{"compound": "L12 PdCu3", "space_group": "Pm-3m, no. 221", "system": "+2% biaxial strain in the (001) plane", "method": "r2SCAN", "computed energy gap [eV]": 0.00, "experiment": "unstrained PdCu3 (Fm-3m): band gap = 0 eV (a metal, no gap)"}
{"compound": "AlB2N3", "space_group": "Cm", "system": "+2.4% biaxial strain in the (001) plane", "method": "GW (G0W0@PBE)", "computed energy gap [eV]": 4.31}
{"compound": "In2SeS", "space_group": "R3m, no. 160", "system": "+1.5% biaxial strain in the (0001) plane, other dimensions held", "method": "HSE06@PBE", "remark": "doubtful: the step to a band edge, which was taken from another method's bands, may not hold here", "computed energy gap [eV]": 0.66}
{"compound": "CoBr2", "system": "sheet", "method": "MS2", "computed energy gap [eV]": 1.49}
{"compound": "TiAl3N4", "space_group": "P-43m, no. 215", "system": "at 4 GPa", "method": "PBEsol", "computed energy gap [eV]": 0.00}
{"compound": "ilmenite-type MnNiO3", "space_group": "R-3, no. 148", "system": "+1.6% biaxial strain in the (0001) plane", "method": "PBE", "remark": "doubtful: the k-points may have missed a band edge, or a crossing of bands", "computed energy gap [eV]": 0.88, "experiment": "MnNiO3 (rhombohedral, R-3): band gap = 2.2 eV (nanostructure, UV-visible absorption)"}
{"compound": "elpasolite K2NaCrF6", "method": "PBE", "computed energy gap [eV]": 2.34}
{"compound": "Cd2SeTe", "space_group": "R3m, no. 160", "method": "PBE+D4", "computed energy gap [eV]": 0.23}
{"compound": "SbVC2", "system": "two-dimensional crystal, +2.4% biaxial strain in its plane", "method": "HSE06", "computed energy gap [eV]": 0.81}
{"compound": "LiC", "space_group": "Immm, no. 71", "system": "+3% biaxial strain in the (010) plane", "method": "HSE06@PBE", "computed energy gap [eV]": 4.67}
{"compound": "InAlPAs", "space_group": "Pmm2, no. 25", "system": "at 0.5 GPa", "method": "GW (G0W0@PBE)", "computed energy gap [eV]": 1.46}
{"compound": "GaInAsBi", "space_group": "R3m, no. 160", "method": "AM05", "computed energy gap [eV]": 0.00}